First-principles data

formula & symmetry & system & experiment & method & remark & result \\
\hline
NbLu2LiO6 & R3 & - & - & HSE06 hybrid DFT & - & calculated minimum direct band gap 5.509 eV \\
Al2B3P4Sb & R3m & - & - & PBEsol0+SOC & - & calculated minimum direct band gap 2.481 eV \\
ScCd2BiO6 & R3 & - & - & mBEEF & - & calculated minimum direct band gap 1.579 eV \\
kesterite SnCu2MgSe4 & - & +4.5% shear strain between [110] and [001] & - & rSCAN & - & calculated minimum direct band gap 0.201 eV \\
InScN2 & I41/amd & at 10 GPa & - & DD-RSH-CAM & - & calculated minimum direct band gap 3.136 eV \\
Hg3CdTe4 & I-42m & - & - & r²SCAN0 & - & calculated minimum direct band gap 1.007 eV \\
SrZrO3 & R-3 & - & - & DD-RSH-CAM & - & calculated minimum direct band gap 7.870 eV \\
anti-K2NiF4-type Ca4P2O & - & - & - & DD-RSH-CAM & - & calculated minimum direct band gap 2.548 eV \\
Cd3HgS2Se2 & Pmm2 & - & - & evGW@r²SCAN & - & calculated minimum direct band gap 1.199 eV \\
arsenopyrite-type IrN2 & - & - & - & HISS & - & calculated minimum direct band gap 2.288 eV \\
LiLaSTe & R-3m & +0.75% biaxial strain in the (10-10) plane & - & HSE12s & - & calculated minimum direct band gap 3.240 eV; strain-induced change in total energy 0.655 meV atom⁻¹; average in-plane stress (tensile positive) 0.501 GPa \\
GaAgCl3Br & P1 & -1% uniaxial strain along [100] & - & r²SCAN+D3(BJ) & - & calculated minimum direct band gap 3.726 eV \\
Cs2AuCuSe2 & C2/m & - & - & DD-r²SCANH & - & calculated minimum direct band gap 3.247 eV \\
K2La2SSe3 & P3m1 & - & - & GW (G0W0 from r²SCAN) & - & calculated minimum direct band gap 3.984 eV \\
Zn2Mg3Te5 & I-4m2 & - & - & r2SCAN meta-GGA & - & calculated minimum direct band gap 2.237 eV \\
Pb2SnSiO8 & Cmmm & - & - & HSE06 hybrid DFT & - & calculated minimum direct band gap 1.223 eV \\
GaIn4P5 & I-4 & -1.5% uniaxial strain along [100] & unstrained Ga0.2In0.8P (alloy, F-43m): band gap = 1.54 eV (single crystal, 300 K, direct, absorption) & HSE06 hybrid DFT & - & calculated minimum direct band gap 1.547 eV; strain-induced change in total energy 1.351 meV atom⁻¹; uniaxial tensile stress (negative in compression) -1.159 GPa \\
Pb3MgS2Se2 & Pmm2 & - & - & DFT-LDA & - & calculated minimum direct band gap 0.235 eV \\
ZnCdMg2Se4 & P-4m2 & - & - & HSE06 hybrid DFT & - & calculated minimum direct band gap 2.672 eV \\
TiCsO6Cl & P312 & - & - & B1WC & - & calculated minimum direct band gap 2.945 eV \\
Sn3Ca2O8 & C2/m & - & - & HSE06 hybrid DFT & - & calculated minimum direct band gap 4.602 eV \\
6H-SiC & P63mc & -0.5% biaxial strain in the (10-10) plane & unstrained SiC (cubic, F-43m): smallest direct gap = 6.0 eV (300 K) & HSE06 hybrid DFT & - & calculated minimum direct band gap 4.139 eV \\
InSeI & C2/m & - & - & rVV10 & doubtful: it relaxed to a cell whose proportions differ from the given one's by over 8% & calculated minimum direct band gap 0.697 eV \\
SnF4 & I-43m & - & - & PBEsol+D3 & - & calculated minimum direct band gap 2.358 eV \\
cotunnite (PbCl2) & - & at 8 GPa & PbCl2 (Pnma): band gap = 4.86 eV (probably a direct gap, at an unstated temperature, from optical spectra, on microcrystals embedded in NaCl) & DD-r²SCANH & - & calculated minimum direct band gap 5.332 eV \\
AlGa5N6 & Cmmm & -1% biaxial strain in the (001) plane & - & MS-B86bl & - & calculated minimum direct band gap 1.649 eV \\
AlCuSe2 & P42/m & - & AlCuSe2 (I-42d): band gap = 2.6 eV & DFT-LDA & - & calculated minimum direct band gap 2.619 eV \\
chalcopyrite MgGeAs2 & - & - & - & r²SCAN0 & - & calculated minimum direct band gap 2.363 eV \\
NaCuS & P63/mmc & - & - & HSE06 hybrid DFT & - & calculated minimum direct band gap 1.474 eV; direction-averaged hole mass mh (harmonic mean) 0.346 m_0; shear modulus (VRH average) 25.95 GPa; Hill-averaged Young's modulus 66.01 GPa; C11 134.7 GPa; C12 61.49 GPa \\
GaIn2Cu3O6 & C2/m & - & - & HSE06 hybrid DFT & - & calculated minimum direct band gap 1.860 eV \\
ZrSrSO6 & P312 & +1.2% shear strain between [11-20] and [0001] & - & DD-r²SCANH & - & calculated minimum direct band gap 5.447 eV \\
Cu2CdGeSeTe3 & Cm & +0.75% biaxial strain in the (001) plane & - & HSE06 hybrid DFT & - & calculated minimum direct band gap 0.697 eV; strain-induced change in total energy 0.604 meV atom⁻¹; average in-plane stress (tensile positive) 0.469 GPa \\